BaHg2SnO5 (P3m1) / PBE+D3 / calculated energy band gap 0.0 eV
Hg5Se2Te3 (R3m, No. 160), +3% biaxial strain in the (001) plane, other dimensions held / Stillinger-Weber (force field) (remark: without LO-TO splitting) / highest phonon wavenumber at q = 0 (without LO–TO splitting) 191 1/cm
SnSi2O6 (C2, No. 5) / GGA-PBEsol (remark: doubtful: it includes the strain energy of another functional's geometry) / formation energy from the elements -2.3 eV atom⁻¹
ScAlN2 (P3m1) / GW (G0W0@PBEsol) / calculated minimum direct energy gap 4.493 eV
lithium niobate (LiNbO3) (R3m, No. 160) / GW (G0W0@LDA) / calculated minimum direct energy gap 5.521 eV [measured: LiNbO3 (R3c): smallest direct gap 4.12 eV (optical absorption)]
Zn5S3Se2 (R3m, No. 160), +4.5% shear strain between [0001] and [1-100] / optB88-vdW / CBM effective mass 0.14 m_0
cubic cobalt hexafluorozirconate / MACE-MPA-0 (machine-learned potential) / speed of sound (longitudinal, polycrystalline) 6.029 km s⁻¹ / polycrystalline transverse sound velocity 2.859 km s⁻¹ / elastic Debye temperature θD 371.8 K
α-tungsten(VI) oxide (P4/nmm, No. 129), -1.5% biaxial strain in the (001) plane / GGA-PBEsol (remark: without LO-TO splitting) / highest phonon wavenumber at q = 0 (without LO–TO splitting) 1088 1/cm
Ga2AlAs3 (I-4m2, No. 119), +3% biaxial strain in the (001) plane / r²SCAN / calculated energy band gap 0.9 eV
NbMo (R-3m, No. 166) / PET-OMat-S (machine-learned potential) / elastic stiffness coefficient c11 259.5 GPa / elastic stiffness coefficient c12 146.6 GPa / elastic stiffness coefficient c13 145.8 GPa / elastic stiffness coefficient c33 334.2 GPa / elastic stiffness coefficient c44 12.96 GPa
NiSiAs (F-43m, No. 216) / DFT-LDA / V/N 15 Å3/atom
InGa2BN4 (P3m1, No. 156) / GW (G0W0@PBE) / calculated minimum direct energy gap 1.655 eV